* ordered GaSe₀.₅S₀.₅ (R3m): HSE06@PBE calculated smallest direct gap 1.867 eV
* 4H-ZnS (P6₃mc): PBEsol calculated smallest direct gap 2.124 eV [experiment: band gap 3.85 eV (4H)]
* GaAlIn₂O₆ (R3), +2.4% (0001) biaxial strain: HSE06@PBE calculated smallest direct gap 3.242 eV
* 4H-SiC (P6₃mc), +2% biaxial strain parallel to (0001), zero out-of-plane strain: HSE06@PBE calculated smallest direct gap 4.357 eV [experiment: unstrained SiC (cubic, F-43m): smallest direct gap 6.0 eV (300 K)]
* vacancy-ordered double perovskite Cs2PbCl6 (Fm-3m), at 1.5 GPa: HSE06 calculated smallest direct gap 2.260 eV
* ordered In₀.₅Ga₀.₅S (P6₃mc), using the InGaSe₂ cell parameters: PBE0@PBE calculated smallest direct gap 1.869 eV
* Y₂La₄O₉ (C2/m), -1.5% (001) biaxial strain: PBEsol calculated smallest direct gap 3.860 eV
* ordered Sn₀.₅Ge₀.₅O₂ (Cmmm), uniaxially strained by +0.75% along [010]: HSE06@PBE calculated smallest direct gap 2.308 eV
* Ge4S2SeTe (Pm), -1% biaxial strain in the (001) plane: HSE06@PBE calculated smallest direct gap 1.115 eV
* MgGeN₂ (P3m1), uniaxially strained by +3% along [0001]: r2SCAN calculated smallest direct gap 0.575 eV [experiment: MgGeN2 (Pna21): band gap 4.28 eV (film, optical transmittance)]
* NaAlTe2 (I4/mcm): SCAN calculated smallest direct gap 1.754 eV
* Zn₂MgSe₃ (P3m1): HSE06@PBE calculated smallest direct gap 2.534 eV
* Ge₂Sc₂STe₄ (Cm): MS2 calculated smallest direct gap 1.202 eV
* rock-salt NaBr (Fm-3m), +3% uniaxial strain along [001], other dimensions held: GW (G0W0 from PBE) calculated smallest direct gap 6.330 eV [experiment: unstrained NaBr (NaCl structure, Fm-3m): band gap 7.5 eV (approximate value)]
* Al₂Ga₆P₇As (P3m1), +2.25% biaxial strain parallel to (0001), zero out-of-plane strain: HSE06@PBE calculated smallest direct gap 1.789 eV
* BiTeI, 2D sheet, biaxially strained in plane by +2%: PBE+rVV10L calculated smallest direct gap 1.789 eV
* PbCdS2 (R-3m): LDA calculated smallest direct gap 1.006 eV
* HfSi4C5 (P3m1): r2SCAN calculated smallest direct gap 1.361 eV
* TaLi₂SbO₆ (R3): HSE06+D3(BJ) calculated smallest direct gap 4.978 eV
* Al₂GaAs₃ (P3m1), +2.4% (0001) biaxial strain: HSE06 calculated smallest direct gap 1.425 eV
* cubic perovskite SnCsI₃: B3LYP calculated smallest direct gap 1.510 eV
* AlIn₂N₃ (I4̄m2): HSE06@PBE calculated smallest direct gap 1.475 eV
* TiCaO₂S (P3m1): PBE calculated smallest direct gap 1.929 eV
* ordered Hg₀.₅Mg₀.₅Te (R3m): r2SCAN calculated smallest direct gap 0.608 eV
* rutile HfO₂, 6 GPa: PBEsol calculated smallest direct gap 3.734 eV [experiment: HfO2 (phase not stated) at ambient pressure: smallest direct gap 5.9 eV]
* Ga4TeSe2S (Cm), +2.4% biaxial strain in the (001) plane: GW (G0W0 from PBE) calculated smallest direct gap 1.296 eV
* ordered MoSe₀.₅S₁.₅, 2D sheet, -2.4% uniaxial strain along the shortest lattice vector: GFN1-xTB (tight binding) calculated smallest direct gap 1.499 eV
* CdCs₂S₂O₆ (R3̄m), 6 GPa: HSE06@PBE calculated smallest direct gap 5.541 eV
* epsilon-FeSi (P213), +2% biaxial strain in the (111) plane: PBE calculated smallest direct gap 0.162 eV [experiment: unstrained FeSi (P213): smallest direct gap 0.08 eV (single crystal, 4.2 K, infrared reflectivity and THz spectroscopy)]
* Bi₃SbSeTe₅ (Cm), +2% biaxial strain parallel to (100), zero out-of-plane strain: HSE06@PBE calculated smallest direct gap 0.419 eV
* rock-salt PbS: PBE+SOC (remark: doubtful: the gap is so narrow that the bands may be crossed or inverted) calculated smallest direct gap 0.127 eV [experiment: smallest direct gap 0.41 eV (rocksalt, 300 K)]
* Zr₂HfO₆ (P3̄m1), 8 GPa: HSE06@PBE calculated smallest direct gap 5.648 eV